## NaNbO₃ (#161), substitutional Hf on the Nb site (Hf_Nb), 1-in-6 replacement
PBE0 results
calculated largest spacing between adjacent energy levels near the Fermi level: 3.665 eV
calculated electronic gap between occupied and empty levels: 0.566 eV
maximum atom-resolved spin moment: 0.169 μB
experimental value: NaNbO3 (Pbcm): optical gap = 3.5 eV (at an unstated temperature, by electron energy-loss spectroscopy, on a polycrystal)